First-principles data

r²SCAN+SOC gives TaW3Ru2 [Cmm2] a N(E) within ~0.2 eV of EF of 0.901 states/eV per atom.

LDA predicts that the potassium sodium thallium iodide KNaTl₂I₄ [P2/m, no. 10] (+1.5% uniaxial strain parallel to [100]) has a strain-induced change in total energy of 0.324 meV atom⁻¹ and an axial stress under uniaxial loading (tensile positive) of 0.197 GPa.

mBEEF gives LaLiSTe [P3m1, no. 156] a hole eff. mass (directional harmonic avg.) of 0.635 m₀.

rVV10 predicts that the gallium lead bromide Ga₂PbBr₆ [R3, no. 146] ((0001) plane strained biaxially by -3%) has a lowest zone-centre optic mode frequency (negative when imaginary) of 26.21 cm-1.

MACE-MPA-0 (machine-learned potential) predicts that the Ni-In-Sn compound Ni₂InSn [Cmcm, no. 63] (remark: without LO-TO splitting) has a highest phonon wavenumber at q = 0 (without LO–TO splitting) of 190 cm-1.

sX-LDA gives the strontium aluminum carbide SrAl₂C₂ [P3̄m1, no. 164] a theoretical band-gap energy of 0.70 eV.

PET-OMat-S (machine-learned potential) gives the barium calcium nitride BaCaN₄ [C2, no. 5] (-3% (001) biaxial strain, out-of-plane dimension fixed) a lowest zone-centre optic mode frequency (negative when imaginary) of 122.7 cm-1.

r2SCAN gives Al3N2P [Imm2] (-1.6% biaxial strain in the (001) plane) a lowest zone-centre optic mode frequency (negative when imaginary) of 190.8 cm-1.

RPA@r²SCAN predicts that TaCuAl [Imma] has an E_f of -0.27 eV per atom.

PBEsol predicts that BaNiSn3 [I4mm] (-2% biaxial strain in the (001) plane) (remark: without LO-TO splitting) has a highest phonon wavenumber at q = 0 (without LO–TO splitting) of 210 cm-1.

PET-OMat-S (machine-learned potential) gives the gallium aluminum antimonide Ga₂AlSb₃ [P31m, no. 157] an average κL at 300 K of 22.88 W m⁻¹ K⁻¹, an in-plane (⊥ c) lattice thermal conductivity at 300 K of 21.74 W m⁻¹ K⁻¹, a lattice contribution to the c-axis thermal conductivity at 300 K of 25.16 W m⁻¹ K⁻¹ and an average lattice thermal conductivity of the isotopically pure crystal at 300 K of 23.23 W m⁻¹ K⁻¹.

r²SCAN+SOC gives the Sc-Rh-Ag-Au compound ScRhAgAu [Pmmm, no. 47] an E_f of -0.61 eV per atom.

r2SCAN predicts that the silver cadmium aluminum telluride AgCd₂AlTe₄ [I4̄2m, no. 121] (at 1.5 GPa) has a lowest zone-centre optic mode frequency (negative when imaginary) of 29.20 cm-1, an average electronic part of the relative permittivity of 7.517 and a n∞ (orientational average) of 2.742.

PBEsol gives GaVO₄ (gallium vanadate) [I4̄, no. 82] (remark: doubtful: two programs disagree under PBEsol) an average volume per atom of 20.4 Å3/atom.

r²SCAN+D3(BJ) gives Cu₂TeI₆ [R3̄, no. 148] a lowest zone-centre optic mode frequency (negative when imaginary) of 35.05 cm-1.

r2SCAN gives m-lanthanum niobate ((001) plane strained biaxially by +2.4%) a maximum distance from Nb to its first-shell neighbors of 1.869 Å.

PBEsol+D3(BJ) gives wurtzite zinc selenide [P6₃mc, no. 186] an ε(0) of 9.6. Experiment gives ZnSe (zincblende, F-43m) a static permittivity of 9.2.

AM05 gives the rubidium manganese lead sulfide Rb₂MnPbS₄ [I4̄2m, no. 121] (remark: not the ground state) a total magnetic moment per atom of 0.00 μ_B/atom.

HSE03 gives Al₅N₂P₃ [R3m, no. 160] a theoretical min. direct gap of 0.413 eV, a hole eff. mass (directional harmonic avg.) of 0.395 m₀, a shear modulus (VRH average) of 58.91 GPa, a Young's modulus (Voigt–Reuss–Hill average) of 150.4 GPa, a stiffness matrix element C11 of 188.1 GPa and a stiffness matrix element C12 of 66.26 GPa.

HSE06 predicts that the cadmium scandium gold silicide CdScAu₂Si₂ [P6̄m2, no. 187] has a theoretical band-gap energy of 0.00 eV.

TASK gives Sb₂S₂Se [R3̄m, no. 166] (remark: doubtful) a hole eff. mass (directional harmonic avg.) of 1.810 m₀.

mBJ predicts that CdPbSrO₂ICl [Cm, no. 8] has a theoretical band-gap energy of 3.81 eV.

PET-OMAD-S (machine-learned potential) predicts that L12 Rh₃Zr has an average volume per atom of 14.8 Å3/atom. Experimentally, it has a volume of 15.14 Å³/atom (diffraction).

mBJ predicts that Ba2MgCdZn2Se6 [C2/m] (+1.6% biaxial strain in the (010) plane) has a theoretical band-gap energy of 2.88 eV.

MACE-MPA-0 (machine-learned potential) predicts that Rb₃KSeTe [R3m, no. 160] has an E_f of -1.04 eV per atom.

PET-MAD-S 1.6 (machine-learned potential) predicts that the silver cadmium indium selenide AgCd₂InSe₄ [I4̄2m, no. 121] has an E_f of -0.65 eV per atom.

r2SCAN gives the Cr-Ru compound Cr₅Ru₃ [P4/mmm, no. 123] a N(E) within ~0.2 eV of EF of 1.254 states/eV per atom.

rMS-RPBEl gives InAg₂BS₄ [I4̄, no. 82] ((001) plane strained biaxially by +1%) a strain-induced change in total energy of 0.741 meV atom⁻¹ and a direction-averaged in-plane stress σip (positive for tension) of 0.611 GPa.

LDA predicts that Al₃InP₃Sb [Pmm2, no. 25] has an average volume per atom of 23.1 Å3/atom.

PET-MAD-S 1.6 (machine-learned potential) predicts that RbAgSe [P4/nmm] has a lowest zone-centre optic mode frequency (negative when imaginary) of 46.08 cm-1.

GFN1-xTB (tight binding) gives B3N2P [Imm2] (-0.5% biaxial strain in the (100) plane) a theoretical band-gap energy of 3.28 eV.

PBEsol predicts that the vanadium platinum oxide VPtO₄ [I4₁md, no. 109] (remark: not the ground state) has a θD^el of 513.9 K.